{"formula": "CuTiF6 (copper(II) hexafluorotitanate)", "sg": "Fm-3m, #225", "xc": "SevenNet-0 (machine-learned potential)", "volume [Å³ per atom]": 15}
{"formula": "Mn2FeNi9", "sg": "P-3m1, #164", "xc": "PBEsol+SOC", "density of states within about 0.4 eV of the Fermi level [states/eV per atom]": 0.968, "largest spin moment on one atom [μB]": 3.246, "largest orbital moment on one atom, in size [μB]": 0.052}
{"formula": "MgIn2SeS2Te", "sg": "P1, #1", "case": "in the MgGa2SeS2Te lattice", "xc": "DFT (PBEsol)", "calculated band gap [eV]": 1.3}
{"formula": "rock salt strontia", "sg": "Fm-3m, #225", "case": "(001) plane strained biaxially by -0.8%", "xc": "r2SCAN meta-GGA", "volume [Å³ per atom]": 17, "observed": "unstrained SrO (Fm-3m): volume 17.19 Å³/atom (298 K, diffraction)"}
{"formula": "LaNi2PN", "sg": "Cmcm, #63", "xc": "optPBE-vdW", "volume [Å³ per atom]": 14}
{"formula": "PbBiVO5", "sg": "P-1, #2", "xc": "optB86b-vdW", "calculated smallest direct gap [eV]": 2.865}
{"formula": "ZnSiPSb", "sg": "I212121", "xc": "DFT-LDA", "transverse speed of sound in a polycrystal [km/s]": 3.067, "elastic Debye temperature [K]": 361.6}
{"formula": "BaRhO2", "sg": "Cmcm, #63", "xc": "mBEEF", "calculated band gap [eV]": 0.0}
{"formula": "LaAl2Ge2", "sg": "P-3m1, #164", "xc": "SevenNet-0 (machine-learned potential)", "volume [Å³ per atom]": 23, "observed": "volume 22.43 Å³/atom (diffraction)"}
{"formula": "CaAgI5Br", "sg": "P1, #1", "xc": "PET-OMAD-S (machine-learned potential)", "bulk modulus [GPa]": 15}
{"formula": "BaNi3", "sg": "R-3m, #166", "case": "[0001] axis strained uniaxially by +2%", "xc": "r2SCAN meta-GGA", "remark": "without LO-TO splitting", "highest zone-center phonon [cm⁻¹]": 266}
{"formula": "kesterite CZTSe", "sg": "I-4, #82", "case": "(001) plane strained biaxially by +1%", "xc": "r2SCAN meta-GGA", "energy relative to the unstrained cell [meV/atom]": 1.064, "mean in-plane stress, positive in tension [GPa]": 0.722}